Computed values

r²SCAN+SOC run on TaNbWMo (P4222) finished: DOS within ~0.4 eV of EF = 0.712 states/eV per atom, total energy with respect to the F-43m-ordered phase = -2.603 meV atom⁻¹
r2SCAN run on indium chromium oxide (InCrO2) (#12), -1.5% biaxial strain in the (010) plane finished: DOS within ~0.4 eV of EF = 0.044 states/eV per atom, maximum local spin moment = 2.821 Bohr magnetons, elastic strain energy = 7.182 meV atom⁻¹, avg. in-plane stress (+ = tension) = -5.954 GPa
HSE06 run on Cd-Zn compound Cd3Zn8 (#12) finished: DOS within ~0.4 eV of EF = 0.263 states/eV per atom
r2SCAN run on Ca2FeO3Cl (#129), -2% biaxial strain in the (001) plane finished: DOS within ~0.4 eV of EF = 0.209 states/eV per atom, spin polarization near the Fermi level = -68.44 %, maximum local spin moment = 3.885 Bohr magnetons, elastic strain energy = 8.071 meV atom⁻¹, avg. in-plane stress (+ = tension) = -4.417 GPa; vs experiment: unstrained Ca2FeO3Cl (P4/nmm): ordered moment 3.89 μB (for Fe, 4 K, neutron powder diffraction)